{"compound": "cobalt aluminum gallium germanide Co4Al3GaGe4", "space_group": "#107", "method": "GGA-PBEsol", "lowest optical phonon at the zone centre (negative if imaginary) [cm⁻¹]": 116.4}
{"compound": "potassium palladium hydride KPd2H", "space_group": "#227", "method": "PBEsol on HSE06 bands+SOC", "hole mobility at 300 K (mean over directions) [cm²/(V s)]": 26.18}
{"compound": "Y4AsBi3", "space_group": "#65", "method": "GGA-PBEsol", "density of states within about 0.4 eV of the Fermi level [states/eV per atom]": 0.191, "shear modulus (Hill average) [GPa]": 36.75, "Young's modulus (Hill average) [GPa]": 92.68, "highest zone-centre vibration of the computed cell [cm⁻¹]": 185.8, "Poisson's ratio (Hill average)": 0.261, "longitudinal speed of sound in a polycrystal [km/s]": 3.849}
{"compound": "strontium thioaluminate", "space_group": "#97", "system": "on the lattice of BaAl2S4", "method": "LMBJ", "theoretical band gap [eV]": 4.97}
{"compound": "indium gallium aluminum nitride InGaAlN3", "space_group": "#36", "method": "r²SCAN", "lowest optical phonon at the zone centre (negative if imaginary) [cm⁻¹]": 86.51, "mean lattice thermal conductivity at 300 K [W/(m K)]": 64.97, "mean lattice thermal conductivity at 300 K with a single isotope of each element [W/(m K)]": 66.36}
{"compound": "vanadium telluride V2Te", "space_group": "#129", "method": "LDA (VWN)", "density of states within about 0.2 eV of the Fermi level [states/eV per atom]": 0.907}
{"compound": "GaAsO3", "space_group": "#160", "method": "r²SCAN", "hole mass (harmonic mean over directions) [m_e]": 1.617}
{"compound": "ScGeSbTe4", "space_group": "#160", "system": "+3% biaxial strain in the (0001) plane", "method": "r2SCAN+rVV10", "lattice constant a [Å]": 4.298, "lattice constant c [Å]": 40.67, "density [g/cm³]": 5.741, "mean distance to the nearest neighbour [Å]": 2.925, "shortest distance from Ge to its first shell of neighbours [Å]": 2.845, "longest distance from Ge to its first shell of neighbours [Å]": 2.845}
{"compound": "Cu5Al", "space_group": "Cmmm", "method": "EAM (force field)", "bulk modulus [GPa]": 82}
{"compound": "dolomite (MgCaC2O6)", "system": "+1% uniaxial strain along [0001]", "method": "r²SCAN", "remark": "without LO-TO splitting", "highest zone-center phonon frequency [cm⁻¹]": 1453, "experimental value": "unstrained MgCaC2O6 (R-3): highest zone-centre phonon 1441 cm⁻¹ (295 K, Raman)"}
{"compound": "Ag2SrGeS3Se", "space_group": "#1", "method": "MS0", "volume [Å³ per atom]": 23.8}
{"compound": "rock-salt scandium monophosphide", "method": "HSE06", "remark": "without LO-TO splitting", "highest zone-center phonon frequency [cm⁻¹]": 304}
{"compound": "strontium calcium iodide SrCaI4", "space_group": "#10", "method": "HSE06+D3", "theoretical smallest direct gap [eV]": 4.721}
{"compound": "lanthanum palladium manganese germanide LaPdMnGe2", "space_group": "#119", "system": "+1% biaxial strain in the (110) plane", "method": "HSE06", "density of states within about 0.2 eV of the Fermi level [states/eV per atom]": 0.245, "spin polarisation near the Fermi level [%]": 11.07, "largest spin moment on one atom [μB]": 4.324, "energy relative to the unstrained cell [meV/atom]": 2.107, "mean in-plane stress, positive in tension [GPa]": 1.726}
{"compound": "cubic manganese hexafluorozirconate", "system": "+1% biaxial strain in the (001) plane", "method": "r2SCAN+rVV10", "largest spin moment on one atom [μB]": 4.426, "energy relative to the unstrained cell [meV/atom]": 2.097, "mean in-plane stress, positive in tension [GPa]": 1.875}
{"compound": "LaHS2", "space_group": "P21/m", "system": "-2% uniaxial strain along [100]", "method": "LMBJ", "theoretical smallest direct gap [eV]": 3.126}
{"compound": "Au2HgSiS3Se", "space_group": "Cm", "method": "r2SCAN+D3(BJ)-ATM", "remark": "doubtful: it relaxed to a cell whose proportions differ from the given one's by over 8%", "hole mass (harmonic mean over directions) [m_e]": 0.421}
{"compound": "rubidium copper gold oxide Rb2CuAuO4", "space_group": "#38", "method": "HSE06", "remark": "without LO-TO splitting", "highest zone-center phonon frequency [cm⁻¹]": 663}
{"compound": "Nb3Mo intermetallic", "space_group": "#63", "method": "GGA-PBEsol", "bulk modulus [GPa]": 206, "experimental value": "Nb0.75Mo0.25 (alloy, Im-3m): bulk modulus 188.8 GPa (298 K, ultrasonic pulse superposition)"}
{"compound": "Zr4CdGa intermetallic", "space_group": "#97", "system": "+2% uniaxial strain along [110]", "method": "HSE06", "density of states within about 0.2 eV of the Fermi level [states/eV per atom]": 0.589, "energy relative to the unstrained cell [meV/atom]": 3.537, "uniaxial stress, positive in tension [GPa]": 2.605}
{"compound": "titanium oxide Ti6O", "space_group": "#162", "system": "+2.4% uniaxial strain along [0001]", "method": "r2SCAN-L", "volume [Å³ per atom]": 15.4, "experimental value": "unstrained Ti6O (P-31m): volume 15.43 Å³/atom (diffraction)"}
{"compound": "V2MoO8", "space_group": "Cmm2", "system": "+2% uniaxial strain along [100], other dimensions held", "method": "GGA-PBEsol", "remark": "without LO-TO splitting", "highest zone-center phonon frequency [cm⁻¹]": 967}
{"compound": "molybdenum manganese silicide MoMn2Si", "space_group": "#225", "method": "HSE06", "remark": "doubtful: it includes the strain energy of another functional's geometry", "formation energy [eV per atom]": 0.47}
{"compound": "AlSrSiO4F", "space_group": "#15", "method": "LDA", "remark": "doubtful: it includes the strain energy of another functional's geometry", "formation energy [eV per atom]": -3.44}